Simulation summary

At the DFT-LDA level, TaMoS₄ (tantalum molybdenum sulfide) [Cm] shows an atomic volume of 17 Å3/atom.

According to DFT (PBE), Zr₆MnTe₂ (zirconium manganese telluride) [P-62m] (+1.5% (10-10) biaxial strain) has an atomic volume of 22 Å3/atom.

At the DFT (PBE) level, ZnHgSeTe [Pmm2] (+1% biaxial strain in the (100) plane) shows an atomic volume of 30 Å3/atom.

According to MACE-MPA-0 (machine-learned potential), RuRh [P-3m1] has an atomic volume of 14 Å3/atom.

At the rigid-ion Morse (force field) level, MgZn5O6 [P-3m1] (-1% uniaxial strain along [11-20]) shows an atomic volume of 9 Å3/atom.

According to DFT (PBE), NaTlIn₂C₂ (sodium thallium indium carbide) [P-6m2] has an atomic volume of 21 Å3/atom.

According to MACE-MPA-0+D3(BJ) (machine-learned potential), Hf₃N₄ (hafnium nitride) [I-43d] has an atomic volume of 15 Å3/atom.

According to rVV10, Ge2 In1 Sb1 Te5 [P3m1] (ε_[1-100] = +0.8%, uniaxial) has an atomic volume of 32 Å3/atom.

At the DFT (PBE) level, Nb6SiC2N3 [Amm2] (+0.8% uniaxial strain along [001]) shows an atomic volume of 12 Å3/atom.

At the PBE+U level, Eu₂Zn₅Si₃ (europium zinc silicide) [P4mm] shows an atomic volume of 19 Å3/atom.

According to PET-OMAD-S (machine-learned potential), the Ti-Ta compound Ti₃Ta₂ [P3m1] has an atomic volume of 17 Å3/atom.

According to DFT (PBEsol), the Ir-Cu-Al compound IrCuAl₂ [P4/mmm] (at 4 gigapascals) has an atomic volume of 13 Å3/atom.

According to DFT (PBE), TiSiGe [Pnma] has an atomic volume of 15 Å3/atom.

According to PET-MAD-S 1.6 (machine-learned potential), TiMoN2 [P-6m2] (+1.5% uniaxial strain along [0001]) has an atomic volume of 10 Å3/atom.

According to DFT (PBE), PdPtSi₂ (palladium platinum silicide) [Pmc2₁] has an atomic volume of 15 Å3/atom.

At the PET-OMAD-S (machine-learned potential) level, Zr₂NbRu₃Si₃ (zirconium niobium ruthenium silicide) [Amm2] (ε_[010] = -1%, uniaxial) shows an atomic volume of 15 Å3/atom.

According to r²SCAN+D3(BJ), ordered Ga₀.₅Al₀.₅As [P-4m2] has an atomic volume of 23 Å3/atom.

At the MACE-MPA-0 (machine-learned potential) level, La2YNbO7 [Ama2] shows an atomic volume of 15 Å3/atom.

At the rigid-ion Morse (force field) level, eskolaite (Cr₂O₃) (+0.5% (0001) biaxial strain) shows an atomic volume of 10 Å3/atom. Measurements on unstrained Cr2O3 (R-3c) find a volume of 9.64 Å³/atom (diffraction).

According to PET-OMat-S (machine-learned potential), the Cu-Al compound CuAl₇ [R-3m] has an atomic volume of 16 Å3/atom.

According to GFN1-xTB (tight binding), S4 Se4 W3 Zr1 [P-6m2] (remark: doubtful: it relaxed to a cell whose proportions differ from the given one's by over 8%) has an atomic volume of 19 Å3/atom.

At the DFT (PBE) level, CoSe [P63/mmc] shows an atomic volume of 15 Å3/atom. In experiments on it, the volume is 15.12 Å³/atom (diffraction).

At the DFT (PBEsol) level, C3 Hf2 N1 Zr2 [R-3m] shows an atomic volume of 12 Å3/atom.

At the DFT (PBEsol) level, CaSrZr2O6 [Cmmm] shows an atomic volume of 13 Å3/atom.

At the DFT (r2SCAN) level, VWCrN₃ (vanadium tungsten chromium nitride) [P3m1] (remark: doubtful: the cells may be in different spin or electronic states, so their differences needn't come from the stated change) shows an atomic volume of 9 Å3/atom.

According to DFT (PBEsol), MgZnO2 [P3m1] (-3% biaxial strain in the (10-10) plane) has an atomic volume of 9 Å3/atom.

At the DFT (PBEsol) level, CsRbW4S12 [F-43m] shows an atomic volume of 27 Å3/atom.

At the PET-MAD-S 1.6 (machine-learned potential) level, In6GaSb2As5 [R3m] shows an atomic volume of 29 Å3/atom.

At the PBE+D3(BJ) level, Mo2 Re2 S5 Se3 [Cm] shows an atomic volume of 18 Å3/atom.

According to DFT (PBEsol), KLaZr₂Se₆ (potassium lanthanum zirconium selenide) [P4/mmm] (at 3 gigapascals) has an atomic volume of 26 Å3/atom.

At the DFT (PBEsol) level, RuPd [P4/mmm] shows an atomic volume of 14 Å3/atom.

At the AM05 level, spinel MgLu₂Se₄ shows an atomic volume of 26 Å3/atom.